1. GaO (space group Imm2), (001) surface: r²SCAN (remark: may be polar) specific surface energy 1.12 J/m2
2. magnesium indium selenide (MgIn₂Se₄) (space group R-3m, no. 166): r²SCAN+rVV10 crystallographic density Dx 4.98 g/cc, E_hull (compound itself excluded from the hull) -11 meV per atom, E_coh 3.47 eV atom⁻¹
3. InSe3 (space group P1), neutral Se vacancy, Se-rich: r²SCAN+rVV10 E_form 0.14 eV
4. Y₃Ni₂Al₉(001) slab (space group Immm, no. 71), without spin polarization: r²SCAN specific surface energy 1.44 J/m2
5. ordered Hg₀.₇₅Cd₀.₂₅Te (space group I-42m, no. 121): r²SCAN+rVV10 calculated E_gap 0.00 eV
6. Ti2Ru (space group I4/mmm), (105) surface: r²SCAN specific surface energy 2.42 J/m2
7. LaThCo₄ (space group Pmmm, no. 47): r²SCAN bulk modulus K 100 GPa
8. CdInSbTe(01-15) slab (space group R3m, no. 160): r²SCAN+rVV10 (remark: may be polar) specific surface energy 0.60 J/m2
9. B2 PdIn: r²SCAN formation enthalpy -0.57 eV atom⁻¹ [observed: formation enthalpy -122.8 kJ/mol (powder, 320 K, liquid-tin solution calorimetry)]
10. ScVO4 (space group Cmcm): r²SCAN crystallographic density Dx 3.40 g/cc, E_hull (compound itself excluded from the hull) 13 meV per atom, E_coh 6.47 eV atom⁻¹ [observed: ScVO4 (I41/amd): density 3600 kg/m³, or 3.6 g/cm³]
11. NaNi4As3 (space group P4/mmm): r²SCAN calculated E_gap 0.00 eV
12. hexagonal yttrium indate (space group P6₃cm, no. 185): r²SCAN optical dielectric constant calculated with r2SCAN 4.05
13. Y₂ZnO₄ (space group Fd-3m, no. 227): the study of doping limits (r²SCAN, against HSE06's band edges) EF − EV at the p-type doping limit 2.79 eV, upper limit of the Fermi level under n-type doping, measured down from the CBM 0.74 eV
14. LaRuSi2 (space group P21/m), neutral Si vacancy: r²SCAN vacancy-induced change in total magnetic moment 0.00 μB
15. Y₃InO₆ (space group R-3, no. 148): r²SCAN (on a learned potential's structures, which DFT didn't relax again where its forces were small, with any size correction from that potential's own relaxations) activation barrier for interstitial hydrogen migration in three dimensions 0.863 eV
16. Hf2SiC (space group P63/mmc): r²SCAN V/N 15.4 A^3/atom